DFT results

L12 ZrAl3 (Pm-3m); DFT-PBEsol (remark: doubtful); mean Fermi velocity 7.168 10⁵ m/s
nickeline (NiAs) (P63/mmc), +1% biaxial strain in the (0001) plane; DFT-PBEsol (remark: doubtful); mean Fermi velocity 5.210 10⁵ m/s
B2 cobalt aluminide, -2% strain applied along the [001] axis; DFT-r2SCAN (remark: doubtful); mean Fermi velocity 2.886 10⁵ m/s
hcp zirconium; DFT-r2SCAN (remark: doubtful); mean Fermi velocity 3.529 10⁵ m/s
cubic MoNb (No. 221); DFT-PBE (remark: doubtful); mean Fermi velocity 8.307 10⁵ m/s
orthorhombic SiPt (No. 51); WC (remark: doubtful); mean Fermi velocity 6.311 10⁵ m/s
TaGa3 (I4/mmm), +2.4% biaxial strain in the (001) plane, other dimensions held; DFT-r2SCAN (remark: doubtful); mean Fermi velocity 3.708 10⁵ m/s
Au2CuIn (P3m1), on the lattice of Au2AgIn; DFT-PBEsol; mean Fermi velocity 9.640 10⁵ m/s; Drude plasma energy (mean over directions) 6.651 eV; Drude plasma energy (in the basal plane) 6.567 eV; Drude plasma energy (along c) 6.818 eV; resistivity times mean free path, ρλ (mean over directions) 11.83 10⁻¹⁶ Ω m²; resistivity times mean free path, ρλ (in the basal plane) 11.48 10⁻¹⁶ Ω m²
tetragonal AgTi (No. 129), fixed TiCd cell; DFT-r2SCAN (remark: doubtful); mean Fermi velocity 2.634 10⁵ m/s
cubic In$_{3}$La (No. 221); r²SCAN+rVV10 (remark: doubtful); mean Fermi velocity 6.101 10⁵ m/s
L12-ordered AgAu$_{3}$; DFT-PBEsol; mean Fermi velocity 9.445 10⁵ m/s; Drude plasma energy (mean over directions) 7.945 eV; resistivity times mean free path, ρλ (mean over directions) 9.602 10⁻¹⁶ Ω m²
cubic rhenium trioxide (No. 221), under 5 GPa; DFT-PBE; mean Fermi velocity 8.857 10⁵ m/s
L12 Cu$_{3}$Au (No. 221), under 12 GPa; vdW-DF2 (remark: doubtful); mean Fermi velocity 9.081 10⁵ m/s
rhombohedral In$_{2}$NSb (No. 160), fixed In$_{2}$NAs cell; DFT-PBE (remark: doubtful); mean Fermi velocity 4.770 10⁵ m/s
orthorhombic barium monogermanide (BaGe) (No. 63), fixed BaSi cell; DFT-PBEsol (remark: doubtful); mean Fermi velocity 3.063 10⁵ m/s
L12 Pd$_{3}$Ti; DFT-PBE; mean Fermi velocity 2.407 10⁵ m/s
4H-silver, initial space group P63/mmc; DFT-PBE (remark: doubtful); mean Fermi velocity 13.79 10⁵ m/s
alpha-magnesium; DFT-PBEsol; mean Fermi velocity 10.38 10⁵ m/s; Drude plasma energy (mean over directions) 7.748 eV; Drude plasma energy (in the basal plane) 7.513 eV; Drude plasma energy (along c) 8.198 eV; resistivity times mean free path, ρλ (mean over directions) 9.503 10⁻¹⁶ Ω m²; resistivity times mean free path, ρλ (in the basal plane) 9.891 10⁻¹⁶ Ω m²
hexagonal AlLaSi (No. 187); DFT-r2SCAN; mean Fermi velocity 4.380 10⁵ m/s; Drude plasma energy (mean over directions) 2.382 eV; Drude plasma energy (in the basal plane) 2.442 eV; resistivity times mean free path, ρλ (mean over directions) 43.62 10⁻¹⁶ Ω m²; resistivity times mean free path, ρλ (in the basal plane) 40.99 10⁻¹⁶ Ω m²; resistivity times mean free path, ρλ (along c) 50.03 10⁻¹⁶ Ω m² [measured: AlLaSi (I41md): plasma energy 1.49 eV (single crystal, 295 K, infrared reflectivity)]
trigonal AlAg (No. 164); DFT-PBE (remark: doubtful); mean Fermi velocity 7.056 10⁵ m/s
B2 RuZr, +3% (001) biaxial strain, out-of-plane dimension fixed; DFT-r2SCAN (remark: doubtful); mean Fermi velocity 5.982 10⁵ m/s
kotulskite (palladium monotelluride); DFT-PBEsol (remark: doubtful); mean Fermi velocity 5.130 10⁵ m/s
hcp lanthanum, -2.25% (10$\bar{1}$0) biaxial strain, out-of-plane dimension fixed; WC (remark: doubtful); mean Fermi velocity 3.127 10⁵ m/s
L12 PbPd$_{3}$; DFT-r2SCAN; mean Fermi velocity 2.320 10⁵ m/s
cubic GaLi (No. 227); DFT-PBE; mean Fermi velocity 6.154 10⁵ m/s
trigonal Ga$_{2}$Ni (No. 164); DFT-PBEsol (remark: doubtful); mean Fermi velocity 6.325 10⁵ m/s
hexagonal SnIn$_{2}$Au (No. 187); DFT-r2SCAN (remark: doubtful); mean Fermi velocity 10.15 10⁵ m/s
hcp Cd (P63/mmc), +1.5% biaxial strain in the (10-10) plane; DFT-r2SCAN; mean Fermi velocity 13.28 10⁵ m/s; Drude plasma energy (mean over directions) 7.801 eV; resistivity times mean free path, ρλ (mean over directions) 12.69 10⁻¹⁶ Ω m²; mean in-plane stress, positive in tension 1.416 GPa
cubic Al$_{3}$Rh (No. 221); DFT-PBE (remark: doubtful); mean Fermi velocity 5.806 10⁵ m/s
D022 vanadium trialuminide, +3% (001) biaxial strain, out-of-plane dimension fixed; DFT-PBEsol; mean Fermi velocity 2.071 10⁵ m/s; energy relative to the unstrained cell 25.19 meV/atom; mean in-plane stress, positive in tension 8.662 GPa
L11 PtCu (R-3m), at 15 GPa; DFT-PBEsol; mean Fermi velocity 7.810 10⁵ m/s; Drude plasma energy (mean over directions) 7.356 eV; Drude plasma energy (in the basal plane) 8.212 eV; Drude plasma energy (along c) 5.239 eV; resistivity times mean free path, ρλ (mean over directions) 7.830 10⁻¹⁶ Ω m²; resistivity times mean free path, ρλ (in the basal plane) 6.415 10⁻¹⁶ Ω m²
hexagonal nickel(II) telluride (NiTe) (No. 194), fixed PdTe cell; DFT-PBEsol; mean Fermi velocity 4.415 10⁵ m/s; largest spin moment on one atom 0.000 μB; Drude plasma energy (mean over directions) 5.433 eV; Drude plasma energy (along c) 6.206 eV; resistivity times mean free path, ρλ (mean over directions) 8.906 10⁻¹⁶ Ω m²; resistivity times mean free path, ρλ (in the basal plane) 10.86 10⁻¹⁶ Ω m²